Simulation summary

[HSE06] Ca3Mn2Ge3O12 (No. 88): calculated band gap = 2.87 eV
[r²SCAN] La2Ag3Zn intermetallic (No. 25): calculated band gap = 0.00 eV
[r²SCAN] CaLa8Ru4 intermetallic (No. 12): calculated band gap = 0.00 eV
[HSE06] ordered Mg0.5Zn0.5Te (No. 115): calculated band gap = 2.55 eV
[HSE06] InGeF3 (No. 4): calculated band gap = 2.56 eV
[HSE06] CuSO4 (No. 2): calculated band gap = 3.86 eV
[HSE06] MgZn2MoN4 (magnesium zinc molybdenum nitride) (No. 121): calculated band gap = 2.91 eV
[HSE06] Rb3ZnF6 (I4/m): calculated band gap = 1.05 eV
[r²SCAN+U] Li3Mn3TiO8 (lithium manganese titanium oxide) (No. 2): calculated band gap = 1.56 eV
[HSE06] FeCr2V3(PO4)6 (No. 1): calculated band gap = 2.32 eV
[HSE06] NaMn3V4O12 (C2/m): calculated band gap = 0.00 eV
[r²SCAN] Ba2Mg2Ag intermetallic (No. 15): calculated band gap = 0.00 eV
[HSE06] RbBiZnF6 (rubidium bismuth zinc fluoride) (No. 163): calculated band gap = 5.92 eV
[HSE06] LiDyRhSb (lithium dysprosium rhodium antimonide) (No. 216) (remark: 4f levels left out): calculated band gap = 1.05 eV
[HSE06] Cs3Rb(SeO3)2 (No. 164): calculated band gap = 5.54 eV
[HSE06] KEu(NH2)3 (No. 14): calculated band gap = 0.71 eV
[HSE06] Sr2InRh3O8 (strontium indium rhodium oxide) (No. 160): calculated band gap = 2.99 eV
[HSE06] CuBr2 (copper bromide) (No. 12): calculated band gap = 2.01 eV
[r²SCAN] MgAu6Ge (P4/mmm): calculated band gap = 0.00 eV
[HSE06] Li6Be3(BO3)4 (No. 2): calculated band gap = 7.47 eV
[HSE06] Sr5Ca5Bi6 (Amm2): calculated band gap = 0.00 eV
[r²SCAN] Ta6Mo5Si (tantalum molybdenum silicide) (No. 71): calculated band gap = 0.00 eV
[HSE06] ZnCrP2O7 (No. 14): calculated band gap = 3.84 eV
[HSE06] NaPaGeO5 (C2/c): calculated band gap = 5.34 eV
[HSE06] RbNaB2Br8 (No. 148): calculated band gap = 5.91 eV
[HSE06] NpS4Cl4 (No. 12): calculated band gap = 0.82 eV
[HSE06] ScCuAu4 (P4/mmm): calculated band gap = 0.00 eV
[r²SCAN] Y2MgPdO6 (yttrium magnesium palladium oxide) (No. 14): calculated band gap = 2.14 eV
[HSE06] Sc4AlN3 (P63/mmc): calculated band gap = 0.00 eV
[HSE06] Rb3Ce2PuSe6 (rubidium cerium plutonium selenide) (No. 12): calculated band gap = 2.45 eV
[HSE06] BiS2 (bismuth sulfide) (No. 12): calculated band gap = 1.75 eV; vs expt.: BiS2 (monoclinic high-pressure phase, C2/m): band gap = 1.1 eV (powder, UV-Vis-NIR spectroscopy)
[HSE06] α-UOF4: calculated band gap = 4.78 eV